First-principles data

According to r2SCAN+D3(BJ)-ATM, triclinic C$_{10}$H$_{6}$Se$_{2}$ [#2] (at 0.5 GPa) has a calculated electronic band gap of 2.29 eV. According to MACE-MPA-0 (machine-learned potential), NbW2CrN2 [P4mm] has a lowest q = 0 optical phonon frequency ν$_{opt}$ (minus sign if imaginary) of 75.38 cm⁻¹. At the r²SCAN level, tetragonal Fe$_{5}$Co$_{2}$Pd [#119] shows a calculated electronic band gap of 0.00 eV. According to G0W0+BSE, monoclinic NaGaCl$_{3}$Br [#8] (-3.6% uniaxial strain along [010]) has a binding energy of the lowest zero-momentum exciton of 1.535 eV, an energy of the first bright exciton of 5.869 eV and a 589 nm refractive index with excitonic contributions included of 1.692. At the DFT-LDA level, rhombohedral Y$_{3}$Co$_{7}$Ni$_{2}$ [#166] shows a mean density of states in a window of roughly ±0.4 eV centred on E$_{F}$ of 1.360 states/eV per atom, a near-E$_{F}$ spin polarization of -35.60 % and a max. atomic spin moment m$_{s}$ of 0.876 μ_B. At the GGA-PBEsol level, monoclinic In$_{2}$AlP$_{3}$ [#12] shows an atomic volume of 19.1 Å³ per atom. At the GAM level, cubic Xe [#225] (at 4 GPa) (remark: doubtful) shows a CBM effective mass of 0.31 mₑ. According to MS-PBEl, NaAgI6 [P-1] (+0.75% biaxial strain in the (001) plane) (remark: doubtful) has a hole eff. mass (directional harmonic avg.) of 1.056 mₑ. According to r²SCAN, tetragonal Sr$_{2}$Au$_{3}$AlGe$_{4}$ [#115] (+0.8% uniaxial strain along [001]) has a mean density of states in a window of roughly ±0.2 eV centred on E$_{F}$ of 0.286 states/eV per atom. At the PET-OMAD-S (machine-learned potential) level, orthorhombic In$_{2}$SnSe [#31] (remark: without LO-TO splitting) shows a top zone-centre optical mode of 187 cm⁻¹. At the MACE-MPA-0 (machine-learned potential) level, monoclinic Sc$_{2}$GeTe$_{4}$ [#12] shows a heat of formation of -0.91 eV atom⁻¹. According to HSE, Ti2VSe6 [C2/m] has a max. atomic spin moment m$_{s}$ of 1.664 μ_B. At the RPA@r2SCAN level, trigonal Co$_{3}$Zn$_{2}$Sn [#164] (remark: doubtful: it includes the strain energy of another functional's geometry) shows a heat of formation of 0.01 eV atom⁻¹. At the PET-OMat-S (machine-learned potential) level, hexagonal Mn$_{4}$GaAlN$_{2}$ [#187] shows an atomic volume of 11.0 Å³ per atom. According to r2SCAN+SOC, tetragonal LiCa$_{2}$RuO$_{6}$ [#87] has a mean density of states in a window of roughly ±0.2 eV centred on E$_{F}$ of 0.313 states/eV per atom, a max. atomic spin moment m$_{s}$ of 0.729 μ_B and a maximum on-site orbital magnetic moment (absolute value) of 0.082 μ_B. According to RPA@r2SCAN, tetragonal TiAl$_{2}$Pt [#123] (remark: doubtful: it includes the strain energy of another functional's geometry) has a heat of formation of -0.77 eV atom⁻¹. At the r²SCAN level, M-carbon (C) [#12] shows an atomic volume of 5.9 Å³ per atom. In experiments on C (Fd-3m), the volume is 5.67 Å³/atom (323 K, diffraction). According to r2SCAN+D3(BJ), Ti3PtS8 [P-3m1] has a heat of formation of -1.30 eV atom⁻¹. At the r²SCAN level, RuZrNbN2 [R3m] (-3% uniaxial strain along [0001]) shows a strain averaged over the two transverse directions of 0.804 %. At the EAM (force field) level, tetragonal Pt$_{4}$NiCu$_{5}$ [#123] (+2% biaxial strain in the (001) plane) (remark: doubtful: it relaxed to a cell whose proportions differ from the given one's by over 8%) shows a strain energy of 3.541 meV atom⁻¹ and an average in-plane stress (tensile positive) of 2.128 GPa. At the r²SCAN level, tetragonal CdSnTe$_{2}$ [#123] (on the lattice of PbSnTe2) shows a mean density of states in a window of roughly ±0.2 eV centred on E$_{F}$ of 0.205 states/eV per atom, a mean Fermi speed of 6.345 10⁵ m/s, a Hill-averaged shear modulus G$_{H}$ of 18.38 GPa, an isotropic Young's modulus in the Voigt–Reuss–Hill (VRH) scheme of 45.09 GPa, an elastic stiffness constant C$_{11}$ of 52.29 GPa and an elastic stiffness constant C$_{12}$ of 17.57 GPa. At the optB88-vdW level, hexagonal Ca$_{2}$In [#189] (remark: doubtful: it includes the strain energy of another functional's geometry) shows a heat of formation of -0.42 eV atom⁻¹. According to PET-OMAD-S (machine-learned potential), tetragonal Pd$_{5}$Zn$_{4}$Al [#123] has a heat of formation of -0.65 eV atom⁻¹. At the r²SCAN level, GeSi5 [P2/c] (+3% biaxial strain in the (001) plane) (remark: doubtful: the gap is so narrow that the bands may be inverted) shows a hole eff. mass (directional harmonic avg.) of 0.190 mₑ.